DFT results

Crystal; Symmetry; Functional; Result; experiment
Na3Cd2RhO6; C2/m, monoclinic; HSE; calculated least direct gap 1.17 eV; -
Cs2RaBr4; I-42d, tetragonal; HSE; "calculated least direct gap 5.34 eV; calculated band gap with spin-orbit coupling 5.19 eV; calculated least direct gap with spin-orbit coupling 5.19 eV"; -
Na3PbF7; Cm, monoclinic; HSE; "calculated least direct gap 5.13 eV; calculated band gap with spin-orbit coupling 5.03 eV; calculated least direct gap with spin-orbit coupling 5.16 eV"; -
C10H8F3NO; P-1; r2SCAN+rVV10; calculated least direct gap 3.26 eV; -
KTlTeO3; P-3; HSE; "calculated least direct gap 3.72 eV; calculated band gap with spin-orbit coupling 3.36 eV; calculated least direct gap with spin-orbit coupling 3.64 eV"; -
monoclinic GeP; C2/m; HSE; "calculated least direct gap 1.34 eV; calculated band gap with spin-orbit coupling 1.11 eV"; band gap 0.9 eV
α-beryllium nitride; -; HSE; "calculated least direct gap 4.57 eV; calculated band gap with spin-orbit coupling 4.56 eV"; Be3N2 (Ia-3): band gap 3.8 eV (film, ellipsometry)
bismuth chromite (BiCrO3); R3c, rhombohedral; r2SCAN+U; "calculated least direct gap 2.79 eV; calculated band gap with spin-orbit coupling 2.25 eV"; BiCrO3 (monoclinic distorted perovskite, C2/c): band gap 1.4 eV (powder, soft X-ray emission and absorption)
LiBaP; P-6m2, hexagonal; HSE; "calculated least direct gap 1.36 eV; calculated band gap with spin-orbit coupling 1.36 eV"; -
K2PbF4; Pbam, orthorhombic; HSE; "calculated least direct gap 5.77 eV; calculated band gap with spin-orbit coupling 4.78 eV; calculated least direct gap with spin-orbit coupling 5.46 eV"; -
Sr3Co2O6; C2/m, monoclinic; HSE; calculated least direct gap 2.79 eV; -
Ca2AlCrO5; Ima2; HSE; calculated least direct gap 4.51 eV; -
LiCuPdO4; Imma, orthorhombic; HSE; calculated least direct gap 2.52 eV; -
C5H9NO; P21/c; HSE; "calculated least direct gap 6.17 eV; calculated band gap with spin-orbit coupling 6.03 eV"; -
CoW3(PO4)6; R3, rhombohedral; HSE; calculated least direct gap 1.28 eV; -
silver aluminium selenide (AgAlSe2); P3m1, trigonal; HSE; "calculated least direct gap 1.98 eV; calculated band gap with spin-orbit coupling 1.83 eV"; AgAlSe2 (I-42d): band gap 2.7 eV (powder, diffuse reflectance), band gap 2.55 eV